| Crystal | Space group | Theory | Average volume per atom [Å3/atom] | experiment |
|---|---|---|---|---|
| GeCl4 | P21/c | r²SCAN+D4 | 29 | volume 29.76 Å³/atom (193 K, diffraction) |
| PdPtS2 | Pmmm | HSE06 hybrid DFT | 19 | - |
| Heusler YbAu2In | - | DFT (PBE) | 22 | volume 20.18 Å³/atom (diffraction) |
| Zn2SnGeN4 | I-42m | r2SCAN meta-GGA | 12 | - |